| formula | symmetry | case | functional | volume [Å^3/atom] | observed |
|---|---|---|---|---|---|
| Rb$_{4}$ZnSb$_{2}$ | R-3m | - | r2SCAN+SOC | 47.7 | - |
| La$_{3}$Y$_{3}$Mg$_{2}$InAl$_{3}$ | Imm2 | - | PET-OMat-S (machine-learned potential) | 27.1 | - |
| Na$_{2}$SnMg$_{2}$Te$_{4}$ | C2/m | - | r2SCAN | 32.4 | - |
| Ru$_{2}$RhNiAl$_{4}$ | Pmm2 | -1% uniaxial strain along [100] | HSE06 | 12.7 | - |
| Mo$_{2}$RhNi | P4/mmm | - | PBEsol | 13.5 | - |
| Bi2O2Se | I4/mmm | +0.5% uniaxial strain along [001] | PBEsol | 18.3 | unstrained Bi2O2Se (I4/mmm): volume = 18.49 Å³/atom (diffraction) |
| Zr$_{2}$VB$_{4}$ | Immm | - | optB88-vdW | 11.1 | - |
| TiTaNb$_{2}$N$_{4}$ | P4mm | - | PET-OMat-S (machine-learned potential) | 10.7 | - |
| Re3Si4 | I4/mmm | at 16 GPa | HISS+SOC | 12.1 | - |
| TaTiMoRh | P4mm | - | HSE06 | 15.6 | - |
| InGaAl4N3P3 | Cm | +1.5% uniaxial strain along [100] | SevenNet-l3i5 (machine-learned potential) | 16.0 | - |
| Hf$_{4}$N | Pm-3m | -1.5% uniaxial strain along [001] | SCAN+rVV10 | 17.5 | - |
| Sc$_{3}$GaO$_{6}$ | R-3 | - | r2SCAN | 11.4 | - |
| PdTl$_{2}$Br$_{6}$ | Fm-3m | - | B1WC | 28.6 | - |
| silver chloride | P6$_{3}$mc | - | LDA | 24.6 | AgCl (Fm-3m): volume = 21.33 Å³/atom (diffraction) |
| Cd$_{4}$ZnS$_{4}$Se | R3m | - | LDA | 23.2 | - |
| MgZn$_{4}$S$_{3}$Te$_{2}$ | Cm | - | HISS+SOC | 23.5 | - |
| Ti$_{2}$PtAl$_{5}$ | Cmmm | - | PET-MAD-S 1.6 (machine-learned potential) | 15.1 | - |
| Mo$_{2}$PtRh | I4/mmm | - | r2SCAN+rVV10 | 14.7 | - |
| ZnAlSbS | R3m | - | PBEsol | 24.4 | - |
| PbSi3 | Fmm2 | - | PET-OMAD-S (machine-learned potential) | 25.6 | - |
| Sn$_{3}$GeO$_{8}$ | Immm | - | HSE06 | 11.3 | - |
| Rh$_{3}$AgGa$_{2}$ | P4/mmm | - | HSE06 | 14.2 | - |
| Pt2S3Te | P3m1 | -1.5% biaxial strain in the (0001) plane | optB88-vdW | 20.5 | - |
| TlHF$_{2}$ | R-3m | +0.5% uniaxial strain along [0001] | PET-MAD-S 1.6 (machine-learned potential) | 19.4 | - |
| Mg$_{2}$Bi$_{2}$S$_{4}$IBr | Cm | - | HSE06 | 25.0 | - |
| GaGePb | R-3m | - | r2SCAN | 28.0 | - |
| Sr2SiF8 | C2/m | - | SCAN+rVV10 | 13.9 | - |
| Ti$_{2}$MoB$_{2}$ | P4/mbm | - | r2SCAN | 11.5 | - |
| Ag2AlAsS4 | P1 | +0.8% biaxial strain in the (001) plane | PBEsol | 21.1 | - |
| NiGa$_{2}$Se$_{4}$ | P-42m | - | HSE06 | 24.2 | - |
| Ca$_{2}$CdZn$_{3}$Te$_{6}$ | P3m1 | - | PBEsol | 33.2 | - |